Computed values

HSE06+D3 predicts that C₁₄H₈Fe₂N₆O₄S₄ (P1̄) (under 4 GPa) has a magnetic moment per atom of 0.05 μ_B/atom. When FeNi3 (Pm-3m) is measured, the saturation moment per atom is 1.183 μB (magnetic induction). PBEsol+SOC gives FeNi₃ (P4/mmm) (remark: not the ground state) a magnetic moment per atom of 0.08 μ_B/atom. hybrid DFT (HSE06) predicts that CuAlF₅ (Immm) has a magnetic moment per atom of 0.14 μ_B/atom. DFT (PBEsol) predicts that CrRhPd₆ (P4/mmm) ((110) biaxial strain, ε = -2%) (remark: doubtful) has a magnetic moment per atom of 0.00 μ_B/atom.